According to PET-OMAD-S (machine-learned potential), B$_{2}$PSb (R3m) (under an applied pressure of 4 GPa) has a volume of 14.1 Å³ per atom.
According to PBEsol, ZrV3B8 (P6/mmm) has a volume of 8.2 Å³ per atom.
According to PBEsol, ordered In$_{0.2}$Ga$_{0.6}$Al$_{0.2}$N (R3m) (biaxially strained by -1.6% in the (0001) plane) has a volume of 11.7 Å³ per atom.
At the PBEsol level, Na2TlPSe4 (I-42m) (at 2 GPa) shows a volume of 25.3 Å³ per atom.
According to r²SCAN, GeMgSb$_{2}$ (I-42d) has a volume of 31.4 Å³ per atom.
According to MACE-MPA-0 (machine-learned potential), GeNi$_{2}$PdPtSi (P4mm) (-2.4% strain applied along the [110] axis) has a volume of 13.3 Å³ per atom.
According to r²SCAN, Ag (R-3m) has a volume of 17.3 Å³ per atom. Experimentally, Ag (Fm-3m) has a volume of 16.87 Å³/atom (diffraction).
At the r²SCAN level, CN$_{2}$O$_{2}$Y$_{2}$ (P-3m1) shows a volume of 13.9 Å³ per atom.
According to r²SCAN, SnSi5C6 (P31m) has a volume of 11.1 Å³ per atom.
At the PET-OMat-S (machine-learned potential) level, C$_{4}$Hf$_{2}$MoZr (Pmmm) shows a volume of 12.0 Å³ per atom.
At the PBEsol level, Rh6ZnGaSn4 (P6/mmm) shows a volume of 18.5 Å³ per atom.
At the r²SCAN level, ordered MnAl$_{0.75}$In$_{0.25}$ (I4/mmm) shows a volume of 14.6 Å³ per atom.
According to N12, ordered GeS$_{0.8}$Se$_{0.2}$ (R-3m) has a volume of 19.6 Å³ per atom.
According to r²SCAN, LaSi$_{5}$ (Immm) has a volume of 18.7 Å³ per atom.
According to PBEsol, In2BAs2Sb (Imm2) has a volume of 24.2 Å³ per atom.
According to PET-OMAD-S (machine-learned potential), Pt$_{4}$Sb$_{4}$ScY$_{3}$ (P-43m) has a volume of 22.7 Å³ per atom.